First-principles data

DFT-r2SCAN predicts that monoclinic LaThPS₃ [P2₁/m, no. 11] has a calculated electronic band gap of 0.20 eV.
r²SCAN+U predicts that Ag2Ni2TiO5 [Pm] has a formation energy from the elements of -1.52 eV per atom.
r²SCAN+rVV10 gives KCr2P2 [I4/mmm] a calculated electronic band gap of 0.00 eV.
r²SCAN+U gives CuVF8 [P-1] a formation energy from the elements of -2.18 eV per atom.
DFT-r2SCAN gives GaO [Imm2] a crystallographic density Dx of 4.65 g/cm^3 and a cohesive energy per atom of 4.57 eV per atom.
DFT-r2SCAN predicts that Zr2AsTe [P63/mmc] has a net magnetization of 0.00 μB/atom.
DFT-r2SCAN gives hexagonal RbGdPt₆B₂ [P6/mmm, no. 191] a calculated electronic band gap of 0.00 eV.
DFT-r2SCAN gives Sc3TiAs2S2 [P4/mmm] a bulk elastic modulus of 96 GPa.
r²SCAN+D4 predicts that triclinic Hg₂AlBr₄ [P1̄, no. 2] has a net magnetization of 0.00 μB/atom.
rev-vdW-DF2 gives KTe3 [Cmcm] a volume of 36.6 Å³/atom.
DFT-HSE06 gives Cs2InGaCl6 [Fm-3m] a calculated direct band gap of 2.99 eV.
r²SCAN+U+rVV10 predicts that triclinic LiNiO₂ (lithium nickel dioxide) [P1̄, no. 2] has a calculated direct band gap of 0.42 eV. As measured, LiNiO2 (R-3m) has a band gap of 0.4 eV (powder).
r²SCAN+rVV10 predicts that tetragonal Na₄OCl₂ [I4/mmm, no. 139] has a net magnetization of 0.00 μB/atom.
DFT-r2SCAN gives rhombohedral Mg₂FeOsO₆ [R3, no. 146] a crystallographic density Dx of 6.21 g/cm^3 and a cohesive energy per atom of 5.32 eV per atom.
DFT-r2SCAN gives monoclinic KPtHfTe₃ [P2₁/m, no. 11] a crystallographic density Dx of 7.28 g/cm^3, a formation energy ΔEcp relative to the most competing phases of 75 meV/atom, a cohesive energy per atom of 4.19 eV per atom and a DOS at the Fermi level of 0.29 per eV per atom.
optB86b-vdW gives hexagonal CsCuSe [P6₃/mmc, no. 194] a crystallographic density Dx of 5.43 g/cm^3 and a formation energy ΔEcp relative to the most competing phases of 34 meV/atom.